vdW-DF2 predicts that B6PBi3Sb2 (No. 156) (uniaxial strain ε = +1.6% along [1-100]) has a volume per atom of 20.1 Å^3/atom. rev-vdW-DF2 gives Ta2NbWSe8 (No. 25) (biaxial ε∥ = +3%, (010) plane) a volume per atom of 22.7 Å^3/atom. HSE predicts that LaIrAg (No. 74) has a volume per atom of 20.4 Å^3/atom. GGA-PBEsol predicts that IrRu3 (Pm-3m) has a volume per atom of 13.5 Å^3/atom. MACE-MPA-0 (machine-learned potential) predicts that MoRuIrO6 (No. 164) (at 2 gigapascals) has a volume per atom of 10.1 Å^3/atom. r²SCAN predicts that TlMgBiI6 (No. 149) has a volume per atom of 43.8 Å^3/atom. MACE-MPA-0 (machine-learned potential) predicts that KAlSnPbO6 (No. 146) has a volume per atom of 13.3 Å^3/atom. GGA-PBEsol predicts that Ta3W2Si3 (Imm2) has a volume per atom of 15.6 Å^3/atom. GGA-PBEsol predicts that VMoO2 (No. 166) has a volume per atom of 10.4 Å^3/atom. rVV10 gives C4H12Br6O4Ta2 (No. 2) (at 0.5 gigapascals) a volume per atom of 14.2 Å^3/atom. Measurements on C4H12Br6O4Ta2 (P-1) at ambient pressure find a volume of 14.38 Å³/atom (100 K, diffraction). optB88-vdW gives BaSrGe2Se4 (No. 10) a volume per atom of 28.7 Å^3/atom. GGA-PBEsol gives Mg4SSe2Te (C222) (-1.6% uniaxial strain along [001]) a volume per atom of 26.7 Å^3/atom. r²SCAN predicts that HgZnSe2 (No. 26) has a volume per atom of 26.0 Å^3/atom. r²SCAN gives LaScO3 (No. 156) a volume per atom of 13.9 Å^3/atom. When LaScO3 (Pnma) is measured, the volume is 13.31 Å³/atom (diffraction). rev-vdW-DF2 gives In4Ge4Te3S (No. 6) a volume per atom of 30.4 Å^3/atom. GGA-PBEsol gives AgTeS2 (No. 31) (at 3 gigapascals) a volume per atom of 21.3 Å^3/atom. HSE06+D3 gives C4H12CuN2O4 (No. 14) (at 0.5 gigapascals) a volume per atom of 8.1 Å^3/atom. Experiment gives C4H12CuN2O4 (P21/c) at ambient pressure a volume of 8.71 Å³/atom (295 K, diffraction). optPBE-vdW predicts that Ni2Mo2Si3Ge (No. 99) has a volume per atom of 13.5 Å^3/atom. HSE03 predicts that Cs2AgPbBr5Cl (No. 107) has a volume per atom of 35.5 Å^3/atom. PET-OMat-S+D3(BJ) (machine-learned potential) predicts that SbS (P-3m1) (+1% biaxial strain in the (0001) plane) has a volume per atom of 25.1 Å^3/atom. MACE-MPA-0 (machine-learned potential) gives Si5C2Sn3 (Cm) (at 5 GPa) a volume per atom of 17.7 Å^3/atom. optPBE-vdW gives SrAg2SnS3Se (P1) (+0.75% uniaxial strain along [010]) a volume per atom of 25.7 Å^3/atom. SevenNet-l3i5 (machine-learned potential) gives BaCu (No. 62) a volume per atom of 32.3 Å^3/atom. LDA predicts that C14H16Ag2N6O8 (No. 2) (at 2 gigapascals) has a volume per atom of 8.5 Å^3/atom. Experimentally, C14H16Ag2N6O8 (P-1) at ambient pressure has a volume of 9.93 Å³/atom (173 K, diffraction). HSEsol predicts that Ti4CrC2N3 (No. 107) (remark: not the ground state; doubtful) has a volume per atom of 9.3 Å^3/atom. MACE-MPA-0 (machine-learned potential) gives Ca3Sb2P (No. 189) a volume per atom of 29.8 Å^3/atom. GGA-PBEsol gives Pd3Co7 (No. 12) a volume per atom of 11.8 Å^3/atom. GGA-PBEsol predicts that CrV2CN2 (No. 69) (biaxial ε∥ = -0.5%, (001) plane) has a volume per atom of 8.4 Å^3/atom. SevenNet-0 (machine-learned potential) predicts that Ti4NbCo5 (No. 123) has a volume per atom of 13.5 Å^3/atom. BEEF-vdW predicts that HfZrCu2Ga2 (No. 187) (uniaxial strain ε = +1% along [0001]) has a volume per atom of 16.8 Å^3/atom. GGA-PBEsol predicts that Cs2CuIrCl6 (No. 225) has a volume per atom of 23.4 Å^3/atom. GGA-PBEsol gives Cu4ZnHgGe2S2Se6 (No. 8) (biaxial ε∥ = +3%, (001) plane) a volume per atom of 22.0 Å^3/atom.